DFT results

(100)-oriented orthorhombic Rh2Sb surface (Pnma, no. 62), slab thickness = 8.5 Å
functional: r²SCAN
vacuum work function: 4.4 eV

(0001)-oriented rhombohedral SnAg6Mg8 surface (R-3, no. 148), slab thickness = 11.2 Å
functional: HSE06
vacuum work function: 3.4 eV

hexagonal WC, Se at the C position (SeC), 1 of 18 replaced
functional: HSE06
density of states N(E) averaged over approximately EF ± 0.4 eV: 0.090 states/eV per atom

Ga2TeS (P2/m)
functional: r2SCAN+D3(BJ)
electron band mass: 0.23 mₑ

ScFeC2 (P4/nmm), (100) surface, 9.9 Å film
functional: PBEsol
surface energy γ: 2.3 J m-2

RhPdAs (P-62m)
functional: PBEsol
bulk modulus K: 205 GPa

HfNbCrN3 (C2/m)
functional: HSE06
remark: not the ground state; doubtful
formation energy per atom: -1.2 eV atom⁻¹

tetragonal Ga2S3 (I4_1md, no. 109)
functional: PBEsol
bulk modulus K: 30 GPa
experiment: Ga2S3 (Cc): bulk modulus 49 GPa (powder, high-pressure X-ray diffraction data of Lai et al.)

tetragonal AlGa2CuSr (I-4m2, no. 119)
functional: r²SCAN
a: 4.247 Å
c lattice constant: 10.93 Å
density: 5.352 g/cm^3
mean distance to the closest neighbouring atom: 2.703 Å
smallest interatomic separation: 2.561 Å

(010)-oriented monoclinic Cu3Ni2Pt surface (Cm, no. 8), slab thickness = 5.2 Å
functional: HSE03
magnetic moment: 0.3 μ_B/atom

Ni2InSn2 (Pmmn), (100) surface, 4.4 Å film
functional: HSE06
vacuum work function: 4.4 eV

orthorhombic BiYO2Se (Cmcm, no. 63)
functional: PBEsol
formation energy per atom: -2.1 eV atom⁻¹

tetragonal SnGa3Au4Ba2 (P-4m2, no. 115), neutral vacancy on the Ga sublattice (VGa) (4-fold site), 30-atom supercell, referenced to the pure elements
functional: SOGGA11
remark: doubtful: it includes the strain energy of another functional's geometry
ΔEf: 0.7 eV

(010)-oriented orthorhombic Cu3NiPt surface (Imm2, no. 44), slab thickness = 5.3 Å
functional: HSE06
magnetic moment: 0.2 μ_B/atom

trigonal AlWNbC (P-3m1, no. 164), Ge at the Al position (GeAl), 1 of 8 replaced
functional: PBEsol
density of states N(E) averaged over approximately EF ± 0.4 eV: 0.444 states/eV per atom

tetragonal Pd5ZrAs (P4/mmm, no. 123), neutral vacancy on the As sublattice (VAs), 28-atom supercell, referenced to the pure elements
functional: TM
remark: doubtful: it includes the strain energy of another functional's geometry
ΔEf: 1.7 eV